DFT results

Calculations on a 2D form of MoWTe₄ (Pm) (1 layer) with PBE+D3(BJ) yield an average nearest-neighbor distance ⟨dNN⟩ of 2.741 angstrom, a vertical distance between the top and bottom atoms of 4.171 angstrom, a cell length a of 3.435 angstrom and a b-axis length of 6.282 angstrom.

With DFT-PBE, we obtain for TiNbCo6 (P4/mmm) an average DOS within approximately ±0.4 eV of the Fermi level of 1.051 states/eV per atom, a DOS spin polarization near EF of -54.50 % and a largest on-site spin moment of 1.064 μ_B.

With DFT-PBE, we obtain for a neutral vacant Si site in Pd₃Pt₃GeSi₂ (P31m) (27-atom cell, from the pure elements) a formation enthalpy of 2.9 eV.

Calculations on YSc2N3 (C2/m) with PET-OMat-S (machine-learned potential) yield a cell volume per atom of 13 Å3/atom.

Calculations on a neutral vacant Ge site (site 5 of 5) in Sn₂Si₃Ge₅ (Cm) (30-atom cell, from the pure elements) with DFT-PBEsol yield a formation enthalpy of 1.2 eV.

Calculations on a 2D form of 1T-hafnium diselenide (P3̄m1) (4 layers) with rSCAN yield an E_vac − E_CBM of 5.1 eV.

With DFT-PBE, we obtain for Ag (Fm-3m) a cell volume per atom of 18 Å3/atom. As measured, it has a volume of 17.06 Å³/atom (diffraction).

With rSCAN, we obtain for a 2D form of niobium diselenide an average DOS within approximately ±0.4 eV of the Fermi level of 0.689 states/eV per atom.

With PET-OMat-S (machine-learned potential), we obtain for a Sn-for-As substitution in lithium iron arsenide (P4/nmm) (1 in 8) a ΔE_sub of 1.3 eV.

Calculations on 2H-aluminum nitride with DFT-PBEsol yield a computed minimum vertical band gap of 3.923 eV. Experimentally, it has a band gap of 6.2 eV (adamantine, 300 K).

Calculations on substitutional Co in fcc platinum (1 in 27) with DFT-PBEsol yield a cell length a of 3.905 angstrom, a mean dopant–neighbour distance over the 12 closest atoms of 2.724 angstrom and a volumetric strain based on volume per atom of -0.843 %.

With DFT-PBEsol, we obtain for Cd₃Pd (1 1 1) (Pm3̄m) (4.8 Å film) a WF of 4.3 eV.